KGaPo2 (space group I4/mcm), (100) surface, 8.7 Å film | hybrid DFT (HSE06) | surface energy: 0.16 J m-2
Zr2Pt2Se7Te (space group P3m1), Ta substituting for Zr (site 1 of 2), 1 in 6 | DFT (r2SCAN) | mean density of states in a window of roughly ±0.4 eV centred on E_F: 0.235 states/eV per atom
Fr2NbBr6 (space group Fm-3m), (111) surface, 12.4 Å film | PET-MAD-S 1.6 (machine-learned potential) | surface energy: 0.12 J m-2
ZrPtGa (space group P-62m) | DFT (PBEsol) | E_form: -1.01 eV/atom
TiVSn(001) (space group I4/mmm), t_film = 21.4 Å | DFT (r2SCAN) | electron work function: 4.12 eV
CoPdNi5 (space group R3m) | vdW-DF-C09 (remark: doubtful: it includes the strain energy of another functional's geometry) | E_form: 0.06 eV/atom
RbKSc₂As₂O (space group I4mm) | SevenNet-l3i5 (machine-learned potential) | C44: 11.16 GPa | isotropic Poisson ratio (VRH): 0.243 | longitudinal acoustic velocity (polycrystalline average): 4.119 km s⁻¹ | aggregate shear-wave velocity V_S: 2.399 km s⁻¹ | Debye temperature Θ_D from the average sound velocity: 274.0 K
MgLa₃Zn₄(10-10) (space group R-3m), t_film = 4.4 Å | hybrid DFT (HSE06) | electron work function: 3.00 eV
Zr3TaSe8, sheet | WC | electron work function: 5.13 eV
Cs2PtF4Cl2 (space group I4/mmm), Rb substituting for Cs, 1 in 8 | DFT (r2SCAN) | substitution energy E_sub: 0.16 eV
Al2B3As3Sb2 (space group Imm2), (010) surface, 5.6 Å film | r2SCAN+D3(BJ) (remark: doubtful: the cells may differ in a second way, such as a distortion that only some of them made, so their differences needn't come from the stated change) | surface energy: 1.04 J m-2
FePt₄Pd₄(100) (space group I4/mmm), t_film = 8.2 Å | MACE-MPA-0 (machine-learned potential) | surface energy: 1.89 J m-2
In₃SbTe₂ (space group P-3m1) | MS-B86bl | mean density of states in a window of roughly ±0.4 eV centred on E_F: 0.351 states/eV per atom
NiAs-type CoSb(11-20), t_film = 5.7 Å | HISS | total magnetic moment per atom: 0.64 Bohr magnetons per atom
Sr₂Zn₃O₅ (space group Immm) | vdW-DF3-opt1 | electron effective mass: 0.28 mₑ
W₃MoS₂Te₆ (space group Pmm2), neutral S-on-Mo antisite defect, 48-atom supercell, referenced to the pure elements | PET-OMAD-S (machine-learned potential) (remark: doubtful: it includes the strain energy of another functional's geometry) | formation energy E_f: 3.49 eV
PtNi2Sn4 (space group R-3m), neutral Pt-on-Sn antisite (10-fold site), 28-atom cell, from the pure elements | hybrid DFT (HSE06) (remark: doubtful: it includes the strain energy of another functional's geometry) | formation energy E_f: 0.24 eV
HoB₁₂(001) (space group Fm-3m), t_film = 3.7 Å | PBEsol+U (remark: doubtful: the cell isn't fully relaxed) | mean density of states in a window of roughly ±0.2 eV centred on E_F: 0.541 states/eV per atom | spin polarization near the Fermi level: -33.38 % | maximum local spin moment: 3.290 μB
Ca₂TaPt₃Ge₄ (space group C222) | DFT (PBEsol) | mean density of states in a window of roughly ±0.4 eV centred on E_F: 0.413 states/eV per atom
Rh₂AsSb(001) (space group P2₁/c), t_film = 8.7 Å | r2SCAN+SOC | mean density of states in a window of roughly ±0.2 eV centred on E_F: 0.619 states/eV per atom
SbGaTe₃ (space group P2₁/m), sheet, number of layers: 1 | DFT (r2SCAN) | VBM depth below vacuum: 4.90 eV
Rb₂MgCl₂Br₂(100) (space group I4/mmm), t_film = 10.0 Å | HSEsol | theoretical smallest valence-to-conduction band gap at the same k-point: 5.100 eV
TiMoCu(100) (space group P4/nmm), t_film = 6.2 Å | r2SCAN+D3(BJ) | electron work function: 3.75 eV
SrTa₂O₆(11-20) (space group P-31m), t_film = 5.3 Å | DFT (PBEsol) | surface energy: 0.78 J m-2
Pt₂Pd₃Cu(110) (space group P4/mmm), t_film = 3.9 Å | DFT (r2SCAN) (remark: doubtful) | mean density of states in a window of roughly ±0.2 eV centred on E_F: 1.383 states/eV per atom
MnNiSn (space group P63/mmc), (10-10) surface, 11.2 Å film | DFT (r2SCAN) | surface energy: 1.39 J m-2
AuCu₂GaS₄ (space group I-42m) | hybrid DFT (HSE06) | mean density of states in a window of roughly ±0.4 eV centred on E_F: 0.475 states/eV per atom
C54 TiSi₂, W substitutional on Si, 1 out of 24 | r2SCAN+SOC (remark: doubtful: it includes the strain energy of another functional's geometry) | substitution energy E_sub: 2.01 eV
TiNiSnS₃ (space group P2₁/m), sheet, number of layers: 1 | r2SCAN+rVV10 | E_form: -0.85 eV/atom
Ga₄Al₃N₅P₂ (space group Cm), neutral Al vacancy defect (site 1 of 3), 28-atom supercell | B1WC (remark: doubtful: the moment doesn't fit the electron count, so bands are partly filled on this k-mesh) | net μ_spin per cell: 0.500 μB | maximum local spin moment: 0.088 μB
powellite (CaMoO₄), Na substitutional on Ca, 1 out of 8 | DFT (PBEsol) (remark: doubtful: the moment doesn't fit the electron count, so bands are partly filled on this k-mesh) | theoretical largest E_g near the Fermi energy: 3.365 eV | theoretical electronic gap between occupied and empty levels: 0.000 eV [measured: undoped CaMoO4 (I41/a): band gap 3.87 eV (powder, optical band gap)]
Rh₄Pd(001) (space group Immm), t_film = 13.5 Å | hybrid DFT (HSE06) | mean density of states in a window of roughly ±0.2 eV centred on E_F: 1.066 states/eV per atom